* NaMnF3 (#62): r2SCAN+U largest altermagnetic splitting 0.02 eV, mean altermagnetic splitting 0.002 eV, lead of the best altermagnetic order over the best other 3.3 meV per magnetic atom
* RbSc2F7 (#65): r2SCAN+rVV10 bulk modulus 87 GPa
* CaLaNi2C4 (Amm2): r2SCAN meta-GGA volume 13.2 Å³ per atom
* HP-Bi2O3 (P31c): r2SCAN meta-GGA density 9.64 g/cm³, energy above competing phases 35 meV/atom, cohesive energy 3.87 eV/atom; vs lab value: Bi2O3 (monoclinic, P21/c): density 9200 kg/m³, cohesive energy 3.573 eV per atom (0 K)
* alpha-Gd2S3: DFT (PBE) computed band gap 0.74 eV; vs lab value: Gd2S3 (phase not stated): band gap 2.55 eV
* Ba2Rh3PtP4 (#21): r2SCAN meta-GGA volume 20.1 Å³ per atom
* Cs2TiS3 (Cmcm): DFT (PBEsol) magnetic moment 0.00 μB per atom
* LiCaAlF6 (LiCAF): HSE06 hybrid DFT computed least direct gap 10.16 eV, density 2.96 g/cm³, energy above competing phases -21 meV/atom; vs lab value: band gap 12.65 eV (single crystal, synchrotron VUV reflection and luminescence excitation spectra), density 2.99 g/cm³ (trigonal, 300 K)
* KCuS (#155): r2SCAN+rVV10 formation energy -0.81 eV per atom
* Ra2AcNbO6 (R-3): HSE06 hybrid DFT magnetic moment 0.00 μB per atom
* YbOsIrB2 (#15): r2SCAN meta-GGA largest atomic moment 0.38 μB, magnetisation 0.06 T, size of the spin polarisation at Fermi level 82 %, lead of parallel spins over the best other order 2.3 meV per magnetic atom
* YAB (YAl3(BO3)4): DD-r2SCANH with spin-orbit coupling excess of the least direct gap over the band gap by DD-r2SCANH 0.04 eV
* Na2Si(BO3)2 (#148): r2SCAN+rVV10 formation energy -2.59 eV per atom
* MgBeAlB13 (#12): r2SCAN meta-GGA magnetic moment 0.00 μB per atom
* PuNi3-type GdFe3 (#166): DFT (PBE) magnetic moment 0.30 μB per atom; vs lab value: saturation moment per atom 0.4475 μB
* NiPt3Si2 (#189): r2SCAN meta-GGA volume 13.6 Å³ per atom
* monoclinic La2NiMnO6: r2SCAN+U fit to orders, mean field mean-field Curie temperature by the fit to orders 383 K
* Ag2GaBS4 (I-4): r2SCANh magnetic moment 0.00 μB per atom
* Cu3Mn4ThO12 (Im-3): r2SCAN meta-GGA largest atomic moment 2.95 μB, magnetisation 0.65 T, size of the spin polarisation at Fermi level 100 %; vs lab value: saturation moment per atom 0.45 μB
* UIr2Be2 (I4/mmm): r2SCAN meta-GGA volume 14.7 Å³ per atom
* CsAsO3 (#36): DD-r2SCANH with spin-orbit coupling excess of the least direct gap over the band gap by DD-r2SCANH 0.08 eV
* glaserite-type K3NaCr2O8: r2SCAN meta-GGA density 2.82 g/cm³, energy above competing phases -9 meV/atom, cohesive energy 4.52 eV/atom; vs lab value: density 2.767 g/cm³ (hexagonal)
* Li3AlF6 (#146): r2SCAN meta-GGA electronic permittivity by r2SCAN 1.94
* Ag2FeO4 (Pnma): r2SCAN+U volume 12.7 Å³ per atom
* Cs2KAu3P2 (#166): HSEsol magnetic moment 0.00 μB per atom
* ScRh3Tl2 (#164): r2SCAN meta-GGA computed band gap 0.00 eV
* calcite-type GaBO3: r2SCAN+rVV10 magnetic moment 0.00 μB per atom
* HS2O3Cl3 (#1): PET-OMAD, harmonic (on a structure that the potential relaxed and DFT didn't) lowest optical phonon at Γ (negative if imaginary) by a learned potential 36 cm⁻¹, highest phonon at Γ without the LO shift by a learned potential 2454 cm⁻¹, lowest phonon among the waves that double the cell (negative if imaginary) by a learned potential -26 cm⁻¹, most imaginary phonon (negative, or 0 if there is none) by a learned potential -26 cm⁻¹, top of the phonon spectrum by a learned potential 2456 cm⁻¹
* Hf2Ta5Co6 (#166): r2SCAN meta-GGA volume 14.4 Å³ per atom
* ZnNi(CN)2 (#160): r2SCAN meta-GGA density 4.24 g/cm³, energy above competing phases 406 meV/atom, cohesive energy 4.86 eV/atom, states at Fermi level 0.15 per eV per atom
* Sr2MnO3Cl (#129): r2SCAN+U volume 15.8 Å³ per atom; vs lab value: volume 15.60 Å³/atom (diffraction)
* MnScO3 (#9): r2SCAN+U+rVV10 formation energy -2.93 eV per atom